Simulation summary

Ba2Au2In (Immm) was studied in PBEsol, where its volume equals 29.3 Å³/atom.

NaCa2PO (P4/mmm) was studied in LDA, where its calculated band gap equals 0.87 eV.

La3FeO (Pm-3m) was studied in PBEsol+SOC, where its net magnetic moment equals 0.54 μB/atom.

Within HSE06, Ni4AgSb (C2/m) (remark: doubtful: the k-mesh, or the interpolation on it, may be too coarse) is found to have a density of states within about 0.2 eV of the Fermi level of 0.451 states/eV per atom.

Li2ReBr4Cl2 (P-1) was studied in r2SCAN (remark: not the ground state), where its largest spin moment on one atom equals 1.911 μB.

Within PBEsol, Sr2CaO3 (P-3m1) ((0001) plane strained biaxially by +1%, remaining dimensions unchanged) (remark: without LO-TO splitting) is found to have a highest zone-center phonon frequency of 455 cm-1.

Ba3GeO5 (P-43m) was studied in rigid-ion Morse (force field), where its longitudinal speed of sound in a polycrystal equals 4.168 km/s, its transverse speed of sound in a polycrystal equals 2.202 km/s and its elastic Debye temperature equals 270.4 K.

Sr2HfPtO6 (C2/m) (+3% biaxial strain in the (001) plane) was studied in SOGGA11-X, where its calculated band gap equals 5.69 eV.

InAuZrCl6 (P3m1) was studied in TM, where its mean electron effective mass equals 0.57 m_e.

In2Ga2As3Sb (P3m1) ([1-100] axis strained by +1.6%, remaining dimensions unchanged) was studied in PBEsol, where its lowest optical phonon at the zone centre (negative if imaginary) equals 28.52 cm⁻¹.

Within PBEsol, K4Pt2Se3S (C2) (remark: doubtful) is found to have a hole mass (harmonic mean over directions) of 1.530 m_e.

Within r2SCAN, Nb2TiSiC4 (P3m1) (+0.8% uniaxial deformation along [11-20]) is found to have a calculated band gap of 0.00 eV.

CoAlF5 (Immm) was studied in PBEsol (remark: without LO-TO splitting), where its highest zone-center phonon frequency equals 736 cm-1.

CaAg2Zn2 (I4/mmm) was studied in SevenNet-l3i5 (machine-learned potential), where its formation energy equals -0.25 eV/atom.

zinc-blende CdTe (-1% isotropic strain within the (111) plane) was studied in PBEsol on HSE06 bands with spin–orbit coupling, where its electron mobility at 300 K (mean over directions) equals 1228 cm²/(V s), its electron mobility at 300 K (in the strained plane, on average) equals 1223 cm²/(V s), its electron mobility at 300 K (normal to the strained plane) equals 1238 cm²/(V s), its hole mobility at 300 K (mean over directions) equals 120.8 cm²/(V s), its hole mobility at 300 K (in the strained plane, on average) equals 146.7 cm²/(V s) and its hole mobility at 300 K (normal to the strained plane) equals 68.85 cm²/(V s). Experiment gives unstrained CdTe (F-43m) a hole mobility of 100 cm²/(V s) (295 K). Experiment gives unstrained CdTe (zincblende, F-43m) an electron mobility of 1050 cm²/(V s) (300 K, high purity).

ScRhNiIn (F-43m) was studied in HSEsol, where its density of states within about 0.2 eV of the Fermi level equals 0.570 states/eV per atom and its mean Fermi velocity equals 5.327 10⁵ m/s.

LaYMn2Os2P4 (C222) was studied in HSE06, where its elastic Debye temperature equals 446.2 K.

Nb5VAl2 (I4/mmm) was studied in HSE03, where its bulk modulus equals 165 GPa.

Within rev-vdW-DF2, TiW (Pmm2) (remark: doubtful: it includes the strain energy of another functional's geometry) is found to have a formation energy of 0.05 eV/atom.

Within PET-OMat-S (machine-learned potential), La3CuAl3Si2 (P-62m) is found to have a lowest optical phonon at the zone centre (negative if imaginary) of 87.87 cm⁻¹.

CoNiB (Fmmm) was studied in r2SCAN+rVV10, where its volume equals 8.5 Å³/atom.

SrCaRh4Sn4 (Cmmm) was studied in LDA, where its calculated band gap equals 0.00 eV.

Al5P4As (I-4m2) (at 3 GPa) was studied in r2SCAN, where its lowest optical phonon at the zone centre (negative if imaginary) equals 92.94 cm⁻¹, its mean lattice thermal conductivity at 300 K equals 55.19 W/(m K), its lattice thermal conductivity across the c axis at 300 K equals 64.89 W/(m K) and its mean lattice thermal conductivity at 300 K with a single isotope of each element equals 55.19 W/(m K).

Within PBEsol, ZrTi3Si4 (Cm) (remark: doubtful: it relaxed to a cell whose proportions differ from the given one's by over 8%) is found to have a longitudinal speed of sound in a polycrystal of 7.699 km/s, a transverse speed of sound in a polycrystal of 4.500 km/s and an elastic Debye temperature of 598.8 K.